Calculated properties

Formula, Symmetry, Case, Method, Remark, Result, observed
SrLaAuIn, "F-43m, No. 216", -, PET-MAD-S 1.6 (machine-learned potential), -, shear modulus (Hill average) 18.61 GPa; Young's modulus (Hill average) 49.72 GPa; elastic constant C11 67.50 GPa; elastic constant C12 41.90 GPa; elastic constant C44 23.92 GPa; Poisson's ratio (Hill average) 0.336, -
Pb2SnSiAs4, I-4, -, BEEF-vdW, doubtful: the gap is so narrow that the bands may be inverted, electron effective mass 0.51 m_e, -
NaLi3Te2, "P-4m2, No. 115", -, PBEsol, -, hole mass (harmonic mean over directions) 0.528 m_e; shear modulus (Hill average) 14.45 GPa; Young's modulus (Hill average) 36.39 GPa; elastic constant C11 46.19 GPa; elastic constant C12 13.32 GPa, -
Mg5S2Te3, "I-4m2, No. 119", strained +5.4% in shear between [110] and [001], r2SCAN, -, lowest optical phonon at the zone centre (negative if imaginary) 44.16 cm⁻¹; mean electronic relative permittivity 4.664; long-wavelength refractive index (mean over directions) 2.160, -
In3BN2P2, "P-4m2, No. 115", -1.5% isotropic strain within the (001) plane, HISS+SOC, -, "energy relative to the unstrained cell 4.421 meV/atom; mean in-plane stress, positive in tension -2.949 GPa", -
NaKAuAs, "Ama2, No. 40", -, SCAN+rVV10, -, electron effective mass 0.35 m_e, -
Ga7As6Sb, "R3m, No. 160", -, PET-OMAD-S+D3(BJ) (machine-learned potential), -, formation energy -0.22 eV/atom, -
MgMoSe4, C2/c, -1.5% biaxial strain in the (010) plane, LDA, -, volume 22.8 Å³/atom, -
SrCu2Ga, "C2/m, No. 12", -, r2SCAN, without LO-TO splitting, highest zone-center phonon 224 cm-1, -
HfZrSn2Se8, I-4m2, -, r2SCAN, -, formation energy -0.77 eV/atom, -
Mn3Ni2, Immm, -, PBEsol+SOC, doubtful, density of states within about 0.2 eV of the Fermi level 1.622 states/eV per atom; largest spin moment on one atom 0.001 μB, -
Sn5Si7, "P3m1, No. 156", -, HSE06, "doubtful: the k-points may have missed a band edge, or a crossing of bands", calculated smallest direct gap 0.233 eV, -
B20 PtAl, -, -0.8% isotropic strain within the (111) plane, CHGNet 0.3.0 (machine-learned potential), -, lowest optical phonon at the zone centre (negative if imaginary) 54.58 cm⁻¹, -
GdFe2, "Fd-3m, No. 227", -, HSEsol, not the ground state, magnetic moment 3.75 μB/atom, "net moment 1.31 μB/atom (at 5 K, by SQUID magnetometry, on a polycrystal)"
TaRhNi2, "I-4m2, No. 119", -, PBEsol, -, calculated band gap 0.00 eV, -
Sr2GeO4, I4/mmm, -, HSE06+BSE, -, refractive index at 589 nm with excitons 2.005, -